Simulation summary

Formula & Symmetry & System & Theory & Remark & Result & experimental value \\
\hline
hcp cadmium metal & - & external pressure of 2 GPa & r2SCAN & - & lowest optical phonon at the zone centre (negative if imaginary) 43.33 cm⁻¹ & - \\
intermetallic WCu$_{2}$Pt & P4/mmm & in the WMo$_{2}$Pt lattice & PW91 & - & density of states within about 0.2 eV of the Fermi level 1.473 states/eV per atom; mean Fermi velocity 2.393 10⁵ m/s & - \\
defect chalcopyrite cadmium aluminum selenide & I$\bar{4}$ & - & LDA & - & shear modulus (Hill average) 21.99 GPa; Young's modulus (Hill average) 55.99 GPa; elastic constant C11 59.22 GPa; elastic constant C12 27.19 GPa; elastic constant C13 34.85 GPa & - \\
hcp yttrium & - & external pressure of 2 GPa & LDA & - & volume 28.9 Å³ per atom & Y (P63/mmc) at ambient pressure: volume = 33.79 Å³/atom (diffraction) \\
zinc-blende AlAs & F-43m & - & MS2 & - & volume 23.0 Å³ per atom & volume = 22.67 Å³/atom (diffraction) \\
Al1 Ga2 N2 P1 & I$\bar{4}$m2 & - & SevenNet-0 (machine-learned potential) & without LO-TO splitting & highest zone-center phonon 540 cm⁻¹ & - \\
hafnium titanium carbide HfTiC & R3m & - & PET-OMat-S (machine-learned potential) & - & shear modulus (Hill average) 63.58 GPa; Young's modulus (Hill average) 164.8 GPa; elastic constant C11 297.9 GPa; elastic constant C12 88.95 GPa; elastic constant C13 60.60 GPa; elastic constant C33 216.3 GPa & - \\
PtS & P42/mmc & -0.5% uniaxial strain along [001] & SevenNet-0 (machine-learned potential) & - & energy relative to the unstrained cell 0.183 meV/atom; uniaxial stress, positive in tension -0.612 GPa & - \\
C1 N1 Nb2 & P$\bar{6}$m2 & - & SevenNet-l3i5 (machine-learned potential) & - & formation energy -0.76 eV per atom & - \\
zirconium vanadium tungsten carbide ZrVWC$_{2}$ & R3m & - & PBEsol & - & density of states within about 0.2 eV of the Fermi level 0.331 states/eV per atom; shear modulus (Hill average) 140.9 GPa; Young's modulus (Hill average) 354.4 GPa; elastic constant C11 440.5 GPa; elastic constant C12 104.5 GPa; elastic constant C13 163.1 GPa & - \\
B1 cadmium(II) selenide & - & - & PBE+D3 & - & mean Fermi velocity 4.217 10⁵ m/s; energy relative to the zinc blende structure 85.04 meV/atom & - \\
sphalerite (zinc(II) sulfide) & - & - & PBEsol & - & bulk modulus 80 GPa & bulk modulus = 75.2 GPa (sphalerite) \\
As2 B1 Ga2 Sb1 & I$\bar{4}$m2 & - & PBEsol & - & elastic constant C33 128.3 GPa; elastic constant C44 49.90 GPa; Poisson's ratio (Hill average) 0.264; Vickers hardness (empirical estimate) 6.391 GPa; longitudinal speed of sound in a polycrystal 4.889 km/s; transverse speed of sound in a polycrystal 2.767 km/s & - \\
gallium(III) nitride (GaN) & - & - & PBE & - & computed smallest direct gap 1.685 eV & band gap = 3.5 eV (wurtzite) \\
C2 Si1 Ti1 & P3m1 & +2% [0001] uniaxial strain & LDA & - & computed band gap 0.98 eV & - \\
strontium magnesium antimonide SrMg$_{2}$Sb$_{2}$ & P$\bar{3}$m1 & - & PBEsol & - & density 4.246 g/cm³; mean distance to the nearest neighbour 2.962 Å; lattice constant a 4.701 Å; lattice constant c 7.759 Å; mean distance from the Sr site to its 6 nearest neighbours 3.354 Å & density = 4.2 g/cm³ (Al2CaSi2 type, X-ray density), a = 4.7, c = 7.83 Å (Al2CaSi2 type, X-ray diffraction) \\